First-principles data

DFT-LDA gives Ca2 Cs1 K1 Sb2 in P4mm, tetragonal (remark: doubtful) a hole effective mass mh* harmonically averaged over directions of 0.936 mₑ.

r2SCAN meta-GGA gives Au8 Nb1 Ti1 in P4/m, tetragonal a mean density of states in a window of roughly ±0.2 eV centred on EF of 0.533 states/eV per atom, a DOS spin polarization near EF of 59.01 % and a max. atomic spin moment ms of 0.812 Bohr magnetons.

In the lab, unstrained CdS (P63mc) shows a volume of 25.12 Å³/atom (diffraction). DFT (PBEsol) gives wurtzite CdS in P63mc (-2% biaxial strain in the (10-10) plane) a volume per atom of 24 Å³ per atom.

DFT (PBEsol) gives Mn3 O8 Sb1 Zn2 in R-3m, rhombohedral (remark: not the ground state) a magnetization M of 1.0 μB/atom.

DSH predicts that Ag1 Al1 Ba1 F6 in P312, trigonal (at 1.5 GPa) has a computed min. direct gap of 8.587 eV.

r2SCAN meta-GGA gives NbIrCu4 in F-43m a cell parameter a of 6.717 Å, a theoretical density of 11.82 g/cm³ and a mean nearest-neighbour (NN) spacing of 2.506 Å.

PET-OMat-S (machine-learned potential) predicts that Y2Rh5P2 in P4/mmm has a G_VRH of 80.39 GPa, a Young's modulus (Voigt–Reuss–Hill average) of 202.7 GPa, an elastic stiffness constant C11 of 244.7 GPa, an elastic stiffness constant C12 of 84.28 GPa, an elastic stiffness constant C13 of 97.31 GPa and an elastic stiffness constant C33 of 224.6 GPa.

SevenNet-l3i5 (machine-learned potential) predicts that Cu1 Nb1 in P4/nmm, tetragonal (remark: without LO-TO splitting) has a highest phonon wavenumber at q = 0 (without LO–TO splitting) of 235 cm^-1.